Calculated properties

monoclinic ZnCsBr$_3$ (space group C2/m, monoclinic), (001) slab, 11.6 Å thin film / HSE12s / calculated minimum vertical band gap 5.393 eV
tetragonal MgRa$_2$F$_6$ (space group I4/mmm, tetragonal) / HSE12 / calculated minimum vertical band gap 9.155 eV
M-TaYO$_4$, (110) slab, 4.7 Å thin film / DFT-HSE06 / calculated minimum vertical band gap 5.797 eV; vs observed: bulk TaYO4 (C2/c): band gap = 5.0 eV (transmittance)
orthorhombic PdScP (space group Pnma, orthorhombic), (001) slab, 3.7 Å thin film / DFT-PBEsol / calculated minimum vertical band gap 0.503 eV